{"compound": "rhombohedral InSc₄N₅", "space_group": "R3̄m", "method": "r2SCAN+rVV10", "calculated smallest direct gap [eV]": 1.781}
{"compound": "triclinic CaMgP₂Te₃Se₃", "space_group": "P1", "method": "TASK", "calculated smallest direct gap [eV]": 2.314}
{"compound": "triclinic Ta₃NbSn₂O₁₂", "space_group": "P1", "method": "hybrid DFT (HSE06)", "calculated smallest direct gap [eV]": 2.931}
{"compound": "tetragonal SrCuSF", "space_group": "P4/nmm", "system": "-2.4% [001] uniaxial strain", "method": "DFT (r2SCAN)", "calculated smallest direct gap [eV]": 2.126, "measured": "unstrained SrCuSF (P4/nmm): band gap = 3.1 eV"}
{"compound": "monoclinic Sr₂LuBiO₆", "space_group": "C2/m", "system": "+1.6% biaxial strain parallel to (010), zero out-of-plane strain", "method": "hybrid DFT (HSE06)", "calculated smallest direct gap [eV]": 3.694, "energy relative to the unstrained cell [meV/atom]": 6.788, "mean in-plane stress, positive in tension [GPa]": 4.913}
{"compound": "orthorhombic InAl₅P₆", "space_group": "C222", "system": "-2.25% biaxial strain parallel to (001), zero out-of-plane strain", "method": "DFT (LDA)", "calculated smallest direct gap [eV]": 1.543}
{"compound": "high-pressure delta-V₂O₅", "method": "WC", "calculated smallest direct gap [eV]": 1.398, "measured": "V2O5 (Pmmn): smallest direct gap = 2.3 eV (powder, diffuse reflectance)"}
{"compound": "monoclinic Cu₄HfZrSe₆", "space_group": "Pm", "method": "r2SCAN+D3(BJ)", "calculated smallest direct gap [eV]": 0.559}